Calculations on Na<sub>12</sub>Li<sub>3</sub>Nb<sub>4</sub>O<sub>16</sub> (space group I-43m, cubic) with r²SCAN (remark: the magnetic order is undecided) yield a largest atomic moment of 0.31 μB, a magnetisation of 0.09 T and a lead of parallel spins over the best other order of -0.2 meV per magnetic atom.
Calculations on Tm2Cr2O7 (space group I41/a) with r2SCAN+U yield a density of 7.71 g/cm³ and an energy above competing phases of 30 meV/atom.
Calculations on MgFe<sub>2</sub>Ir<sub>4</sub>Al (space group P4/mmm, tetragonal) with r²SCAN yield a shear modulus of 122 GPa and a Young's modulus of 312 GPa.
Calculations on C14 TaFe<sub>2</sub>(11-23) with r²SCAN yield a surface energy of 3.0 J/m2.
Calculations on LiCl (lithium chloride) (space group P4<sub>2</sub>/mnm, tetragonal) with PBE0 yield a calculated least direct gap of 8.03 eV and a density of 1.64 g/cm³. In the lab, LiCl (Fm-3m) shows an optical gap of 8.6 eV (lowest absorption peak). In the lab, LiCl (rock-salt, Fm-3m) shows a density of 2.068 g/cm³ (298 K).
With r²SCAN, we obtain for Cr3TaSe8 (space group P63/mmc) a bulk modulus of 27 GPa.
With r²SCAN, we obtain for LaZn<sub>2</sub>(121) (space group Imma, orthorhombic) a work function of 3.2 eV.
With r²SCAN, we obtain for La<sub>2</sub>ZrO<sub>5</sub> (space group P2<sub>1</sub>/c, monoclinic) a net moment of 0.0 μB/atom.
Calculations on Mn<sub>2</sub>HSBr (space group I4mm, tetragonal) with r2SCAN+rVV10 yield a largest atomic moment of 3.70 μB, a magnetisation of 0.00 T and a lead of parallel spins over the best other order of -374 meV per magnetic atom.
With r2SCAN+rVV10, we obtain for pyrite-type ruthenium ditelluride a net moment of 0.0 μB/atom.
Calculations on Hf8N7 (space group P-3m1) with r²SCAN yield a bulk modulus of 250 GPa.
Calculations on InSbSiSe5 (space group P-1) with r2SCAN+rVV10 yield an energy of formation of -0.5 eV/atom.
Calculations on ordered In<sub>0.4</sub>Ga<sub>0.6</sub>N (space group Cmc2<sub>1</sub>, orthorhombic) with r²SCAN yield a volume of 13 Å³/atom.
With r²SCAN, we obtain for cuspidine-type Nd<sub>4</sub>Al<sub>2</sub>O<sub>9</sub> a shear modulus of 62 GPa and a Young's modulus of 160 GPa.
With r2SCAN+rVV10, we obtain for PtSnO<sub>4</sub> (space group P2/m, monoclinic) (spin-unpolarized) a volume of 11 Å³/atom.
With r2SCAN+rVV10, we obtain for Sn<sub>2</sub>SiO<sub>6</sub> (space group P2<sub>1</sub>/c, monoclinic) a net moment of 0.0 μB/atom.
With r2SCAN+rVV10, we obtain for CsLiMn<sub>2</sub>P<sub>2</sub> (space group P4/nmm, tetragonal) a net moment of 0.0 μB/atom.
Calculations on Ca5Bi6NiO12Cl6 (space group Amm2) with HSE06 yield a calculated band gap of 3.8 eV.
With r²SCAN, we obtain for BiGaO<sub>3</sub> (space group C2/c, monoclinic) a shear modulus of 69 GPa and a Young's modulus of 175 GPa.
Calculations on Mg<sub>3</sub>Co<sub>2</sub>Ru (space group P-3m1, trigonal) with r²SCAN yield a bulk modulus of 87 GPa.
With r2SCAN+rVV10, we obtain for Sc<sub>2</sub>SbNSe<sub>3</sub> (space group P-3m1, trigonal) a volume of 22 Å³/atom.
With r2SCAN+rVV10, we obtain for Be<sub>4</sub>P<sub>2</sub>Te (space group P3m1, trigonal) a density of 3.42 g/cm³, an energy above competing phases of 91 meV/atom and a cohesive energy of 3.87 eV/atom.
Calculations on Bi2PdHfSe6 (space group P21) with r2SCAN+rVV10 yield a density of 7.58 g/cm³, an energy above competing phases of 77 meV/atom and a cohesive energy of 3.92 eV/atom.
With r2SCAN+rVV10, we obtain for InGa<sub>2</sub>AlO<sub>6</sub> (space group R3, rhombohedral) an energy of formation of -2.3 eV/atom.